{"compound": "Ca9Pd", "space_group": "P-31m", "system": "pH: 7", "method": "a Pourbaix diagram (r2SCAN, with tabulated energies of ions and oxides)", "driving force to decompose in water at pH 7 and 0 V [eV per atom]": 4.57, "share of its atoms other than O and H that dissolve or leave as gas at pH 7 and 0 V [%]": 90, "volume of the solids with oxygen that it turns into at pH 7 and 0 V, over its own": 0.0}